DFT-r2SCAN gives SrAgO2 (space group P4/mmm) (remark: without LO-TO splitting) a highest phonon wavenumber at q = 0 (without LO–TO splitting) of 561 cm-1.
MACE-MPA-0 (machine-learned potential) predicts that CaIn3 (space group Pm-3m) (remark: without LO-TO splitting) has a highest phonon wavenumber at q = 0 (without LO–TO splitting) of 159 cm-1.
DFT-r2SCAN predicts that WSi5C6 (space group C222) (remark: without LO-TO splitting) has a highest phonon wavenumber at q = 0 (without LO–TO splitting) of 832 cm-1.
Measurements on NiSi (Pnma) find a highest zone-centre phonon of 398 cm⁻¹ (film, Raman scattering at room temperature). HSE12s predicts that epsilon-FeSi-type NiSi (remark: without LO-TO splitting) has a highest phonon wavenumber at q = 0 (without LO–TO splitting) of 386 cm-1.
DFT-PBEsol gives Ca2AuP (space group R3m) (remark: without LO-TO splitting) a highest phonon wavenumber at q = 0 (without LO–TO splitting) of 266 cm-1.
As measured, CO (P213) at ambient pressure has a highest zone-centre phonon of 2139 cm⁻¹ (Raman scattering). r2SCAN+D3(BJ) predicts that alpha-CO (at 0.5 GPa) (remark: without LO-TO splitting) has a highest phonon wavenumber at q = 0 (without LO–TO splitting) of 2193 cm-1.
r2SCAN+D3(BJ)-ATM predicts that tetragonal LiYO2 (space group I41/amd) (remark: without LO-TO splitting) has a highest phonon wavenumber at q = 0 (without LO–TO splitting) of 513 cm-1.
PET-OMat-S (machine-learned potential) predicts that CdLa2VO6 (space group R-3) (remark: without LO-TO splitting) has a highest phonon wavenumber at q = 0 (without LO–TO splitting) of 622 cm-1.
DFT-r2SCAN gives VIr5 (space group P4/mmm) (lattice parameters set to VPt5 values) (remark: without LO-TO splitting) a highest phonon wavenumber at q = 0 (without LO–TO splitting) of 226 cm-1.
DFT-HSE06 predicts that RbNa2CuS2 (space group I4/mmm) (remark: without LO-TO splitting) has a highest phonon wavenumber at q = 0 (without LO–TO splitting) of 420 cm-1.
DFT-r2SCAN predicts that In2AlNAs2 (space group Cm) (remark: without LO-TO splitting) has a highest phonon wavenumber at q = 0 (without LO–TO splitting) of 677 cm-1.
DFT-HSE06 gives YSc2InN (space group P4/mmm) (+0.75% strain applied along the [110] axis) (remark: without LO-TO splitting) a highest phonon wavenumber at q = 0 (without LO–TO splitting) of 478 cm-1.
DFT-r2SCAN predicts that BaCa2P2 (space group P-3m1) (+3% uniaxial strain along [11-20]) (remark: without LO-TO splitting) has a highest phonon wavenumber at q = 0 (without LO–TO splitting) of 244 cm-1.
PET-OMAD-S (machine-learned potential) predicts that Sb2AlP2As (space group P-3m1) (remark: without LO-TO splitting) has a highest phonon wavenumber at q = 0 (without LO–TO splitting) of 245 cm-1.
Experimentally, Sb2Se3 (Pnma) has a highest zone-centre phonon of 213 cm⁻¹ (at 300 K, by Raman spectroscopy, on a single crystal). PET-OMat-S+D3(BJ) (machine-learned potential) predicts that antimonselite (Sb2Se3) (-3% equibiaxial strain in (100)) (remark: without LO-TO splitting) has a highest phonon wavenumber at q = 0 (without LO–TO splitting) of 215 cm-1.
MACE-MPA-0 (machine-learned potential) predicts that MgTa2O6 (space group C2/m) (remark: without LO-TO splitting) has a highest phonon wavenumber at q = 0 (without LO–TO splitting) of 847 cm-1.
PET-OMat-S+D3(BJ) (machine-learned potential) gives ScNbO4 (space group C2/m) (remark: without LO-TO splitting) a highest phonon wavenumber at q = 0 (without LO–TO splitting) of 855 cm-1.
DFT-r2SCAN gives Mn2P (space group P4/nmm) (remark: not the ground state; doubtful; without LO-TO splitting) a highest phonon wavenumber at q = 0 (without LO–TO splitting) of 418 cm-1.
DFT-PBEsol gives BaHgSe2 (space group Amm2) (remark: without LO-TO splitting) a highest phonon wavenumber at q = 0 (without LO–TO splitting) of 231 cm-1.
DFT-PBEsol predicts that CrIr5 (space group P-62m) (remark: without LO-TO splitting) has a highest phonon wavenumber at q = 0 (without LO–TO splitting) of 246 cm-1.
rev-vdW-DF2 predicts that 2H-TaSe2 (space group P63/mmc) (+3.38% shear strain between [1-100] and [0001]) (remark: without LO-TO splitting) has a highest phonon wavenumber at q = 0 (without LO–TO splitting) of 259 cm-1.
SG4 gives In3NAs2 (space group P3m1) (remark: without LO-TO splitting) a highest phonon wavenumber at q = 0 (without LO–TO splitting) of 506 cm-1.
DFT-r2SCAN gives CaHfN2 (space group I41/amd) (remark: without LO-TO splitting) a highest phonon wavenumber at q = 0 (without LO–TO splitting) of 563 cm-1.
PET-OMat-S (machine-learned potential) gives Hf3Zr (space group P-6m2) (remark: without LO-TO splitting) a highest phonon wavenumber at q = 0 (without LO–TO splitting) of 127 cm-1.